DFT results

crystal; space group; case; method; remark; result; expt.
Sn₂CGe; P3m1; under uniaxial strain of +2% in the [0001] direction, other dimensions fixed; r²SCAN; -; "density of states within about 0.2 eV of the Fermi level 0.217 states/eV per atom; mean Fermi velocity 3.972 10⁵ m/s"; -
Si₂GeO₆; C2; ε_biax = +0.8% in the (001) plane; r²SCAN; -; "longest distance from Ge to its first shell of neighbours 1.738 Å; strain normal to the (001) plane -0.288 %"; -
HfVP2; Imm2; -; rVV10; -; "density of states within about 0.2 eV of the Fermi level 0.747 states/eV per atom; mean Fermi velocity 2.052 10⁵ m/s; spin polarisation near the Fermi level -24.95 %; largest spin moment on one atom 0.403 μB"; -
YGaN₂; I4₁/amd; -; PET-OMat-S (machine-learned potential); -; lowest optical phonon at the zone centre (negative if imaginary) -240.4 cm⁻¹; -
HgPb; P6̄m2; -; PET-MAD-S 1.6 (machine-learned potential); -; formation energy 0.03 eV per atom; -
TaNbSe₂Te₂; P3m1; -; rev-vdW-DF2; -; density of states within about 0.2 eV of the Fermi level 0.945 states/eV per atom; -
TaW₇; Cmmm; -; GGA-PBEsol; -; "density of states within about 0.2 eV of the Fermi level 0.402 states/eV per atom; shear modulus (Hill average) 143.1 GPa; Young's modulus (Hill average) 371.7 GPa; Poisson's ratio (Hill average) 0.299; longitudinal speed of sound in a polycrystal 5.098 km/s; transverse speed of sound in a polycrystal 2.731 km/s"; -
CoPd₂Ni; Cm; -; optB88-vdW; -; magnetic moment 0.79 μB per atom; -
Se5O; C2; -; PBE+D3(BJ); -; volume 23.1 Å³ per atom; -
Sn₂Si₂CGe₃; Pm; -; PBE+D3; -; density of states within about 0.2 eV of the Fermi level 0.039 states/eV per atom; -
rutile GeO2; P42/mnm; -; RPBE; doubtful: it includes the strain energy of another functional's geometry; formation energy -1.40 eV per atom; formation enthalpy -580.1 kJ/mol, or -2.004 eV/atom (298.15 K)
CoFeNi₂; P4mm; -; GGA-PBE; -; volume 11.1 Å³ per atom; -
FeCoMnNi; Pmmm; -; PET-OMat-S (machine-learned potential); -; volume 10.8 Å³ per atom; -
MgCd₂ZnSe₄; Pm; -; r²SCAN; -; "density 4.916 g/cm³; mean distance to the nearest neighbour 2.534 Å"; -
wurtzite ZnS; P63mc; -2.4% biaxial strain in the (0001) plane, other dimensions held; WC; -; "energy relative to the unstrained cell 12.60 meV/atom; mean in-plane stress, positive in tension -4.483 GPa"; -
Ba₂ZrNbO₆; P4/mmm; -4.5% uniaxial deformation along [001]; revPBE; -; volume 14.5 Å³ per atom; -
zinc-blende BP; -; -; GGA-PBEsol; -; "lattice constant a 4.521 Å; density 3.003 g/cm³; mean distance to the nearest neighbour 1.958 Å"; a = 4.54 Å (zincblende, 298 K), density 2.9 g/cm³
Cs₄Si₃Te₃; Fmm2; -; GGA-PBEsol; -; volume 41.0 Å³ per atom; -
Hf₄C₃N; Cmmm; -; TPSS; doubtful: it includes the strain energy of another functional's geometry; formation energy -1.35 eV per atom; -
FeCr₂S₂Se₂; C2/m; ε_biax = -1.6% in the (001) plane; GGA-PBE; -; "density of states within about 0.2 eV of the Fermi level 0.574 states/eV per atom; spin polarisation near the Fermi level 75.92 %; largest spin moment on one atom 2.913 μB; energy relative to the unstrained cell 4.063 meV/atom; mean in-plane stress, positive in tension -1.982 GPa"; -
TiTaSi4; F222; +3% uniaxial strain along [100]; r²SCAN; -; volume 14.5 Å³ per atom; -
HfNbN₂; P6̄m2; -; DFT-LDA; doubtful: it includes the strain energy of another functional's geometry; formation energy -1.85 eV per atom; -
Li₂CoGeO₄; P2/m; +2% uniaxial deformation along [010]; GGA-PBEsol; -; "spin polarisation near the Fermi level -99.75 %; largest spin moment on one atom 2.479 μB; energy relative to the unstrained cell 2.977 meV/atom; uniaxial stress, positive in tension 5.356 GPa"; -
PdCrO2; C2/m; -; DFT-LDA; -; volume 10.3 Å³ per atom; -
Cd2STe; Cm; -; GGA-PBEsol; -; "density of states within about 0.2 eV of the Fermi level 0.188 states/eV per atom; mean Fermi velocity 5.450 10⁵ m/s"; -
rock-salt YN; -; +1.6% uniaxial deformation along [110]; r²SCAN; -; calculated band gap 0.55 eV; unstrained YN (Fm-3m): band gap 1.5 eV
W₃Zr₂N₅; R3̄m; -; GGA-PBEsol; -; density of states within about 0.2 eV of the Fermi level 0.463 states/eV per atom; -
SrCaZr2O6; Cmmm; -; rigid-ion Morse (force field); -; volume 13.7 Å³ per atom; -
ordered Sn₀.₂Si₀.₃Ge₀.₅; C2; -3% uniaxial deformation along [100]; PET-OMat-S (machine-learned potential); -; "energy relative to the unstrained cell 6.528 meV/atom; uniaxial stress, positive in tension -2.788 GPa"; -
SiO2; P6222; -; r²SCAN; -; energy relative to the Ama2 structure 1.87 meV/atom; -
zinc-blende GaSb; F-43m; -; GGA-PBE; -; bulk modulus 43 GPa; bulk modulus 57 GPa
ordered Ta₀.₅Nb₀.₅Mo₃; P4/mmm; -; PW91; -; density of states within about 0.2 eV of the Fermi level 0.766 states/eV per atom; -